Li<sub>2</sub>Fe<sub>3</sub>TeO<sub>8</sub> (space group P6<sub>3</sub>mc, hexagonal), ε<sub>biax</sub> = +0.75% in the (0001) plane by DFT-PBE → lattice constant a 6.000 Å, lattice parameter c 9.837 Å, density 4.732 g/cm3, average distance from each atom to its closest neighbor 1.971 Å, minimum first-shell distance around Fe 1.966 Å, d<sub>max</sub> from Fe to its first coordination shell 2.133 Å
orthorhombic WSnO<sub>4</sub> by DFT-PBEsol → lattice constant a 5.580 Å, b 11.74 Å, lattice parameter c 4.981 Å, density 7.459 g/cm3, average distance from each atom to its closest neighbor 1.912 Å, minimum first-shell distance around Sn 2.190 Å; vs measured: a = 5.627, b = 11.649, c = 4.997 Å (diffraction, on the paper's own axes)
barium silver zirconium telluride (BaAg<sub>2</sub>ZrTe<sub>4</sub>) (space group Cmm2, orthorhombic), +1% strain applied along the [010] axis by DFT-PBE → lattice constant a 8.792 Å, b 10.71 Å, lattice parameter c 6.079 Å, density 5.537 g/cm3, average distance from each atom to its closest neighbor 2.845 Å, minimum first-shell distance around Ba 3.331 Å
Zr3Mn2Ga6 (space group Pmmn) by DFT-PBE → lattice constant a 5.427 Å, b 8.771 Å, lattice parameter c 7.745 Å
Cd3SSeTe (space group P3m1, no. 156), (11-20)-plane biaxial strain: -1% by DFT-PBEsol → lattice constant a 4.315 Å, lattice parameter c 10.56 Å, density 5.560 g/cm3, average distance from each atom to its closest neighbor 2.599 Å, minimum first-shell distance around Se 2.610 Å, d<sub>max</sub> from Se to its first coordination shell 2.642 Å
intermetallic HoFeGa (space group Pnma, orthorhombic) by DFT-PBE → lattice constant a 7.102 Å, b 4.318 Å, lattice parameter c 7.204 Å
intermetallic CuAl<sub>7</sub> (space group C2/m, monoclinic), ε<sub>biax</sub> = -2.4% in the (001) plane by DFT-r2SCAN → lattice constant a 9.419 Å, b 5.453 Å, lattice parameter c 4.900 Å, density 3.525 g/cm3, average distance from each atom to its closest neighbor 2.714 Å, minimum first-shell distance around Al 2.706 Å
intermetallic Ni<sub>2</sub>CuSn (space group Ama2, orthorhombic), ε<sub>biax</sub> = +1.2% in the (001) plane by DFT-PBEsol → lattice constant a 4.290 Å, b 9.326 Å, lattice parameter c 5.194 Å, density 9.577 g/cm3, average distance from each atom to its closest neighbor 2.521 Å, minimum first-shell distance around Cu 2.491 Å
ordered TiSi<sub>0.5</sub>Ge<sub>0.5</sub> (space group Pmmm, orthorhombic), ε<sub>biax</sub> = -1% in the (001) plane by DFT-PBEsol → lattice constant a 3.591 Å, b 3.735 Å, lattice parameter c 4.413 Å, density 5.513 g/cm3, average distance from each atom to its closest neighbor 2.591 Å, minimum first-shell distance around Si 2.591 Å
indium aluminum phosphide (InAl<sub>2</sub>P<sub>3</sub>) (space group Pmm2, orthorhombic), ε<sub>biax</sub> = -1.2% in the (010) plane by DFT-PBE → lattice constant a 3.943 Å, b 12.09 Å, lattice parameter c 5.579 Å, density 3.268 g/cm3, average distance from each atom to its closest neighbor 2.402 Å, minimum first-shell distance around Al 2.365 Å
lanthanum gold silicide (LaAu<sub>2</sub>Si<sub>2</sub>) (space group I4/mmm, tetragonal) by DFT-PBE → lattice constant a 4.387 Å, lattice parameter c 10.29 Å, density 9.874 g/cm3, average distance from each atom to its closest neighbor 2.651 Å; vs measured: a = 4.337, c = 10.18 Å (diffraction)
Mg2LaNi9 (space group R-3m) by DFT-PBE → lattice constant a 4.895 Å, lattice parameter c 23.68 Å; vs measured: a = 4.924, c = 23.875 Å (single crystal XRD)
MnCuZnAl (space group P4mm), at 8 GPa by DFT-PBE → lattice constant a 2.714 Å, lattice parameter c 6.754 Å, density 7.040 g/cm3, average distance from each atom to its closest neighbor 2.547 Å, minimum first-shell distance around Al 2.543 Å, d<sub>max</sub> from Al to its first coordination shell 2.714 Å
Cs<sub>2</sub>PNO<sub>6</sub> (space group Pm, monoclinic), ε<sub>biax</sub> = +2% in the (100) plane by DFT-PBEsol → lattice constant a 4.978 Å, b 6.123 Å, lattice parameter c 7.843 Å, density 2.975 g/cm3, average distance from each atom to its closest neighbor 1.703 Å, minimum first-shell distance around Cs 2.997 Å
cobalt nickel boride (CoNiB<sub>2</sub>) (space group Amm2, orthorhombic), ε<sub>biax</sub> = +1.5% in the (001) plane by DFT-PBEsol → lattice constant a 3.018 Å, b 2.918 Å, lattice parameter c 7.126 Å, density 7.371 g/cm3, average distance from each atom to its closest neighbor 1.925 Å, minimum first-shell distance around B 1.812 Å
lead mercury sulfide (PbHg<sub>4</sub>S<sub>5</sub>) (space group Imm2, orthorhombic), ε<sub>biax</sub> = +1% in the (100) plane by DFT-PBE → lattice constant a 4.250 Å, b 22.26 Å, lattice parameter c 6.113 Å, density 6.717 g/cm3, average distance from each atom to its closest neighbor 2.626 Å, minimum first-shell distance around S 2.591 Å